DFT results

PtPb₂ (space group P3̄m1, #164) | r2SCAN+rVV10 | mean atomic volume 26 Å³/atom
ScZnTlC₂ (space group P4̄m2, #115), at the lattice parameters of ScZnInC₂ | DFT-PBE | mean nearest-neighbour distance 2.255 Å | mean Tl-site bond distance (CN = 6) 2.566 Å
ordered Hg₀.₂₅Zn₀.₇₅Te (space group P3m1, #156) | DFT-PBEsol (remark: without LO-TO splitting) | highest-frequency Γ mode without LO–TO splitting 192 cm^-1
Eu₂Nd₃Ni₂ (space group C2/c, #15) | PBE+U | heat of formation -0.1 eV atom⁻¹
CSn2SiO8 (space group P3m1) | PW91 | computed band gap 1.1 eV
WMo₂GeSi₅ (space group Cm, #8), -2.4% uniaxial deformation along [010] | DFT-r2SCAN | electronic density of states near the Fermi level (within about 0.2 eV) 0.076 states/eV per atom | strain energy 11.47 meV/atom | stress along the uniaxial loading direction (positive for tension) -11.36 GPa
cubic KCaF₃ | DFT-PBE | lowest optical-branch frequency at the BZ center (negative for an imaginary mode) -36.48 cm^-1 | average ε∞ 2.023 | direction-averaged n(0) 1.422 | signed birefringence (nε − nω) 0.000; vs experiment: KCaF3 (Pnma): refractive index = 1.388 (at 589 nm)
W₂TiVO₈ (space group Immm, #71), +2.4% isotropic strain within the (001) plane | DFT-r2SCAN (remark: not the ground state) | net magnetic moment μ 0.2 Bohr magnetons per atom
Ti₃NbSi₄ (space group Pmmm, #47) | PET-OMAD-S (machine-learned potential) | mean atomic volume 15 Å³/atom
PbRuO₃ (space group Pm3̄m, #221) | DFT-r2SCAN | mean atomic volume 12 Å³/atom
ordered In₀.₄Ga₀.₆P₀.₂Sb₀.₈ (space group R3m, #160) | DFT-r2SCAN (remark: doubtful: it includes the strain energy of another functional's geometry) | heat of formation -0.2 eV atom⁻¹
ordered AlAs₀.₁₂₅P₀.₃₇₅Sb₀.₅ (space group R3m, #160) | PBE0@PBE | computed Eg^dir 1.718 eV
In₂AlN₃ (space group Cmc2₁, #36), +1.5% isotropic strain within the (100) plane | DFT-PBEsol | maximum distance from In to its first-shell neighbors 2.204 Å | strain perpendicular to the (100) plane -1.132 %
ZrSiO₄ (space group P321, #150) | DFT-PBEsol (remark: doubtful) | mean nearest-neighbour distance 1.758 Å
Li₃VO₄ (space group Pmn2₁, #31), -0.75% isotropic strain within the (001) plane | r2SCANh | computed Eg^dir 5.406 eV; vs experiment: unstrained Li3VO4 (Pmn21): optical gap = 3.87 eV (single crystal, UV-visible transmission edge)
CoPtPd₂Si₄ (space group Pm, #6), +1% uniaxial deformation along [010] | DFT-PBEsol | maximum distance from Si to its first-shell neighbors 2.647 Å | average lateral strain -0.407 %
B2 TaRu | CHGNet 0.3.0 (machine-learned potential) (remark: without LO-TO splitting) | highest-frequency Γ mode without LO–TO splitting 40 cm^-1
AlPO4 (space group P21), +3% biaxial strain in the (010) plane, other dimensions held | HSE06@PBE | computed band gap 7.2 eV; vs experiment: unstrained AlPO4 (phase not stated): optical gap = 8.1 eV
Ta₆PtPd (space group P4/mmm, #123) | DFT-PBE | heat of formation -0.2 eV atom⁻¹
Hf3TiO8 (space group P2/m), +1% biaxial strain in the (100) plane, other dimensions held | MACE-MPA-0 (machine-learned potential) | strain energy 3.680 meV/atom | average in-plane stress (tensile positive) 4.736 GPa
MnCoPtNi (space group Pmm2, #25), -0.5% isotropic strain within the (100) plane | DFT-PBEsol | maximum distance from Ni to its first-shell neighbors 2.650 Å | strain perpendicular to the (100) plane 0.319 %
ScB₅As₆ (space group Amm2, #38) | GFN1-xTB (tight binding) (remark: without LO-TO splitting) | highest-frequency Γ mode without LO–TO splitting 1009 cm^-1
GdYNi7 (space group R-3m) | PBE+U | maximum local spin moment 6.930 Bohr magnetons
FeIrNi₂ (space group Pmm2, #25), +0.5% uniaxial deformation along [010] | MACE-MPA-0 (machine-learned potential) | strain energy 0.206 meV/atom | stress along the uniaxial loading direction (positive for tension) 1.083 GPa
ordered Cd₀.₅Zn₀.₅S₀.₅Se₀.₅ (space group R3m, #160) | DFT-PBE | calculated density 4.832 g/cm3 | mean nearest-neighbour distance 2.440 Å | unit-cell parameter a 4.123 Å | unit-cell parameter c 20.23 Å | mean Cd-site bond distance (CN = 4) 2.582 Å
Ag3AuI4 (space group P3m1) | PET-OMAD-S+D3(BJ) (machine-learned potential) | isotropic shear modulus μ (Hill approximation) 8.39 GPa | E_Hill 23.05 GPa | C11 42.21 GPa | C12 33.89 GPa | C13 18.19 GPa | C33 49.63 GPa
HfNbTi₂Si₄ (space group Pmmm, #47), at p = 6 GPa | DFT-r2SCAN | mean atomic volume 15 Å³/atom
TaWC₂ (space group C2/m, #12), -2.25% isotropic strain within the (001) plane | MACE-MPA-0 (machine-learned potential) | strain energy 22.28 meV/atom | average in-plane stress (tensile positive) -14.96 GPa
fcc Fe (space group Fm3̄m, #225) | DFT-r2SCAN (remark: not the ground state) | electronic density of states near the Fermi level (within about 0.2 eV) 0.790 states/eV per atom | average Fermi velocity 4.481 10⁵ m/s | spin polarization near the Fermi level -66.93 % | maximum local spin moment 2.905 Bohr magnetons; vs experiment: ordered moment = 0.7 μB (γ, for Fe, neutron diffraction)
Ta2W3NbC6 (space group Cm) | DFT-PBE (remark: doubtful: it includes the strain energy of another functional's geometry) | heat of formation -0.2 eV atom⁻¹
AgAuSe (space group P63/mmc) | DFT-PBEsol | mean atomic volume 19 Å³/atom
MoAsF (space group P-6m2) | MS2 | net magnetic moment μ 0.0 Bohr magnetons per atom